First-principles data

β-RuP₄ (P-1), r2SCAN-optimized structure
functional: QSGW
calculated smallest direct gap: 2.01 eV
observed: band gap = 0.64 eV (h, triclinic, powder, 400 to 550 K, thermal gap, twice the resistivity activation energy, resistivity vs temperature)

monticellite (MgCaSiO₄) (Pnma)
functional: r2SCAN+rVV10
cohesive energy per atom: 6.15 eV/atom

Ru₂Ge₃ (P-4c2)
functional: PBE0
calculated electronic band gap: 1.4 eV
observed: band gap = 0.34 eV (high-temperature, thermal gap)

chalcopyrite InAgTe₂
functional: revTPSS
unit-cell edge length a: 6.490 Å
lattice parameter c: 12.819 Å
observed: a = 6.42, c = 12.59 Å (chalcopyrite, 298 K)

α-SnS (Pnma)
functional: BEEF-vdW
ΔH_f: -0.5 eV/atom
observed: formation enthalpy = -100 kJ/mol

monoclinic Mo₃Al₂O₁₂
functional: HSE06+D3
remark: D3 may have made this false
ΔH_f: -2.3 eV/atom

delafossite FeCuO₂
functional: BEEF-vdW
unit-cell edge length a: 3.087 Å
lattice parameter c: 17.294 Å
observed: a = 3.03, c = 17.13 Å (delafossite)

GaTlTe₂ (I4/mcm)
functional: vdW-DF2
ΔH_f: -0.4 eV/atom

SnSr₂Se₅ (P2₁2₁2)
functional: DFT (r2SCAN)
cohesive energy per atom: 3.80 eV/atom

Ba3MgTa2O9 (P-3m1), on the r2SCAN structure
functional: QSGW with the vertex
calculated smallest direct gap: 6.50 eV

SnAu₂K₂S₄ (P-1)
functional: DFT (PBEsol)
volume per atom: 27 Å3/atom
observed: volume = 26.85 Å³/atom (diffraction)

BSb (F-43m)
functional: hybrid DFT (HSE06)
volume per atom: 18 Å3/atom